Computed values

| formula | space group | case | functional | remark | result | expt. |
|---|---|---|---|---|---|---|
| Au2BiAsO8 | C2, #5 | - | PBEsol+D3(BJ) | - | hole conductivity effective mass (directional harmonic mean) 4.210 m_0 | - |
| Ni2Ag3Cu2Ga | Pmmm, #47 | (001) in-plane biaxial strain of -2% | GGA-PBE | doubtful | out-of-plane strain normal to (001) 2.968 % | - |
| ordered MnS0.5Se0.5 | P-6m2, #187 | pressurized to 4 GPa | SevenNet-0 (machine-learned potential) | - | mean atomic volume 13.7 A^3/atom | - |
| Fe14CoNi | Cmmm, #65 | (001) in-plane biaxial strain of -1% | GGA-PBE | - | net magnetic moment μ 2.28 Bohr magnetons per atom | - |
| cinnabar HgTe | - | pressurized to 1 GPa | MACE-MPA-0 (machine-learned potential) | - | mean atomic volume 32.0 A^3/atom | HgTe (F-43m) at ambient pressure: volume = 33.50 Å³/atom (diffraction) |
| Ni2In-type Co2Ge | - | pressurized to 10 GPa | WC | - | density of states within about 0.2 eV of the Fermi energy 0.980 states/eV per atom | - |
| HfSiC2 | P63mc | - | r²SCAN | - | compression modulus 173 GPa | - |
| Sr4Fe3Au6In13 | P-6m2, #187 | - | GGA-PBE | - | net magnetic moment μ 0.27 Bohr magnetons per atom | - |
| In3AlP3As | P3m1, #156 | - | GGA-PBEsol | doubtful: the k-mesh, or the interpolation on it, may be too coarse | static dielectric constant ε0 13.9 | - |
| Tl6Sb5Bi | P-4m2, #115 | under uniaxial strain of -3% in the [100] direction | GGA-PBE | - | lattice constant c 20.82 Å; ρ_calc 7.167 g/cm3; mean NN distance 2.940 Å; shortest Tl–X distance (X in the first shell) 2.930 Å; longest Tl bond length in the first coordination shell 3.010 Å; mean strain normal to the load axis 1.031 % | - |
| ordered Hf0.75Zr0.25O2 | Amm2, #38 | (010) in-plane biaxial strain of -0.75% | rev-vdW-DF2 | - | computed E_gap 4.47 eV | - |
| ordered Al0.75Ga0.25As | P-43m, #215 | (111) in-plane biaxial strain of +1.5% | PBEsol+D3(BJ) | - | electron effective mass m* 0.13 m_0 | - |
| Li4PCl | R-3m, #166 | - | GGA-PBEsol | - | electron effective mass m* 0.32 m_0 | - |
| α-SnO | - | (001) in-plane biaxial strain of +2.4% | PBE+D3(BJ) | without LO-TO splitting | highest optical phonon frequency at Γ 409 cm^-1 | - |
| SmLa | P4/mmm, #123 | - | SevenNet-0 (machine-learned potential) | - | lowest zone-center optical phonon frequency (negative if imaginary) 48.80 cm^-1 | - |
| cristobalite-type BPO4 | - | under uniaxial strain of +1% in the [100] direction, other dimensions fixed | r²SCAN | - | electron effective mass m* 0.56 m_0 | - |
| Cu3Al3N2F6 | P-4m2, #115 | pressurized to 8 GPa | GGA-PBEsol | doubtful: the gap is so narrow that the bands may be crossed or inverted | computed direct band gap 0.094 eV | - |
| SrAl2HfO6 | P4/mmm, #123 | - | MACE-MPA-0 (machine-learned potential) | - | C44 110.7 GPa | - |
| NiSn | Pnma, #62 | under uniaxial strain of -2.25% in the [001] direction | LDA | without LO-TO splitting | highest optical phonon frequency at Γ 225 cm^-1 | - |
| SnGe3Se2Te2 | Pm | - | r2SCAN+rVV10 | - | computed E_gap 0.40 eV | - |
| ordered W0.5Mo0.5S2 | - | 2D sheet, under an in-plane biaxial strain of -1.5% | GFN1-xTB (tight binding) | - | electron effective mass m* 0.57 m_0 | - |
| GaTe | - | 2D sheet | GGA-PBEsol | - | IP 5.34 eV | - |
| rhombohedral GaLaO3 | R-3c, #167 | (0001) in-plane biaxial strain of +1.2% | GGA-PBE | without LO-TO splitting | highest optical phonon frequency at Γ 639 cm^-1 | - |
| LaYO3 | P3m1, #156 | under uniaxial strain of -1% in the [0001] direction | GGA-PBEsol | - | computed direct band gap 3.920 eV | - |